Al2VHf in I4/mmm by HISS => min. optical phonon freq. at Γ (imag. as negative) 31.21 cm-1
W2Mo2Se3S5 in Cm by HSE06+D3(BJ) => computed Eg 1.20 eV
CuCrTe4 in P2/m by HSEsol => electronic DOS in a window of about ±0.2 eV centered on the Fermi energy 0.210 states/eV per atom, spin polarization near the Fermi level 18.88 %, largest on-site spin moment 3.325 μB
Nb3Ru2Mo4 in P-3m1 by MACE-MPA-0 (machine-learned potential) => K0 275 GPa
Bi2O2Se in I4/mmm by DFT-LDA => average volume per atom 17.7 Å^3/atom; vs measured: volume = 18.49 Å³/atom (diffraction)
Au4ScZr3 in I4mm by DFT (PBEsol) => polycrystalline shear wave velocity 2.202 km/s, ΘD (elastic) 273.5 K
Ni3CoTa2 in R-3m by DFT (PBEsol) (remark: doubtful: the cell and its end members may not have kept one structure) => ΔE_mix vs. Fd-3m TaCo2 and Fd-3m TaNi2 -5.154 meV per atom
Sc2CuAgS4 in I-42m by SevenNet-l3i5 (machine-learned potential) => Voigt–Reuss–Hill shear modulus 12.98 GPa, Young's modulus (Voigt–Reuss–Hill average) 36.30 GPa, C11 72.20 GPa, C12 58.99 GPa, C13 52.48 GPa, C33 67.47 GPa
Mg2Sr2SiGe in P4mm, -1.5% strain applied along the [110] axis by r2SCAN meta-GGA => average volume per atom 25.8 Å^3/atom
Pd2TiO6 in P-31m by AM05+U (remark: doubtful) => harmonic mean of the directional hole effective masses 2.164 mₑ
CuNa2As in Cmcm, +2% [001] uniaxial strain, lateral dimensions fixed by SevenNet-l3i5 (machine-learned potential) (remark: without LO-TO splitting) => maximum zone-center phonon frequency (no LO-TO splitting) 258 cm-1
AuSr2 in P-3m1 by HSE06 hybrid DFT => average volume per atom 43.2 Å^3/atom
VMoS4 in P-6m2 by DFT-LDA (remark: doubtful: it includes the strain energy of another functional's geometry) => heat of formation -1.07 eV per atom
Ga2Tl2S3Te in P3m1 by DFT-LDA (remark: without LO-TO splitting) => maximum zone-center phonon frequency (no LO-TO splitting) 276 cm-1
rutile niobium(IV) oxide in P42/mnm, using the MoO2 cell parameters by DFT (PBEsol) => mean nearest-neighbour (NN) spacing 1.979 Å, Nb-site bond length averaged over the 6 nearest neighbours 2.018 Å
B4 zinc monoxide by r2SCAN meta-GGA => average volume per atom 11.8 Å^3/atom; vs measured: volume = 11.90 Å³/atom (293 K, diffraction)